With r²SCAN, we obtain for RbZn₄P₃ [P4/mmm] a volume of 21 Å³/atom. In experiments on it, the volume is 20.74 Å³/atom (200 K, diffraction). With DD-RSH-CAM with spin-orbit coupling, we obtain for Zr₂TiO₆ [Pbcn] a theoretical band gap of 6.1 eV. With PET-MAD, we obtain for a (112̄0) slab of Ti₂TaMo₂ [R3̄m] an adsorption energy of whole H2O by a learned potential, which relaxed the structures of -0.82 eV. Calculations on Gd₃FeO₆ [Cmc2₁] (ion: Cu, by: interstitial, directions: 1) with a search for hops corrected in HSE06 (with a learned potential, which alone relaxed some or all structures) yield a migration barrier for interstitial Cu along the easiest path, by HSE06 of 0.5 eV. With G₀W₀@r2SCAN (with r2SCAN's spin-orbit coupling added), we obtain for K₃BiSe₃ [P2₁3] a theoretical least direct gap by G0W0 with spin-orbit coupling of 3.24 eV and a theoretical excess of the least direct gap over the band gap by G0W0 with spin-orbit coupling of 0.03 eV. With r²SCAN, we obtain for the (0001) surface of Fe3InGe2 [P6/mmm] (remark: on the Fe3In side of (0001), O next to Fe and In, H to Fe) a barrier to splitting adsorbed H2O in r2SCAN of 0.69 eV, a barrier to splitting gaseous H2O in r2SCAN of 0.38 eV and a transition-state energy for splitting H2O in r2SCAN of 0.384 eV. Calculations on a (010) slab of YIrCd₂ [Cmcm] with r²SCAN yield a work function of 3.2 eV. With r²SCAN, we obtain for Mg2InTaO6 [R3] an energy of formation of -2.8 eV/atom. Calculations on a (001) slab of LaWBO₆ [P2₁] with r²SCAN yield an ionization energy of 8.9 eV. Calculations on LiNdTi₂O₆ [Pmc2₁] with HSE06 (remark: 4f levels left out) yield a theoretical band gap of 4.7 eV. With G₀W₀@r2SCAN, before the exciton, we obtain for ZnCN₂ [I4̄2d] a theoretical band gap by G0W0, before the exciton of 5.66 eV. Calculations on Sr₅Bi₂O₂ [P4/mmm] with the study of doping limits (r2SCAN, against HSE06's band edges) yield a n-type doping limit below the conduction-band bottom of -0.76 eV and a p-type doping limit above the valence-band top of 0.47 eV. Calculations on Ge₃Te₂S [P3̄m1] with r2SCAN+rVV10 yield a bulk modulus of 59 GPa. With r²SCAN, we obtain for Ca₂MgAg₃ [P6₃/mmc] a theoretical band gap of 0.0 eV. With r2SCAN+rVV10, we obtain for LiZnN [F4̄3m] an energy of formation of -0.4 eV/atom. As measured, it has a formation enthalpy of -137 kJ/mol (powder, high-temperature oxide melt drop solution calorimetry). With r2SCAN+U, we obtain for BiGa₇Ti₈F₄₈ [P1̄] a bulk modulus of 29 GPa. With HSE06, as a correction to r2SCAN+rVV10, we obtain for a (100) slab of RuIn₃ [P4₂/mnm] an ionisation energy by HSE06 of 4.08 eV and an electron affinity by HSE06 of 3.63 eV. Calculations on a (112) slab of La₃Pd₄Ge₄ [Immm] with r²SCAN yield a surface energy of 1.1 J/m2. Calculations on the (001) surface of Y2IrGe2 [C2/m] with r²SCAN yield a work function of 3.5 eV. With r²SCAN, we obtain for TiNb₃ [P4/mmm] a largest atomic moment of 0.55 μB, a magnetisation of 0.00 T, a size of the spin polarisation at Fermi level of 0.00 % and a lead of parallel spins over the best other order of -10 meV per magnetic atom. Calculations on Pb₈Ti₇WO₂₄ [Pm3̄m] with HSE06 yield a theoretical band gap of 0.0 eV. Calculations on Zr₃ZnN [Cmcm] with r²SCAN yield a shear modulus of 85 GPa and a Young's modulus of 211 GPa. With r2SCANh, we obtain for CaZn₁₅Ge₁₆O₄₈ [R3] a theoretical band gap with spin-orbit coupling of 4.30 eV, a density of 6.20 g/cm³ and an energy above competing phases of 28 meV/atom. With r2SCANh, we obtain for CaAuBi [F4̄3m] a volume of 27 Å³/atom. In the lab, it shows a volume of 26.80 Å³/atom (diffraction).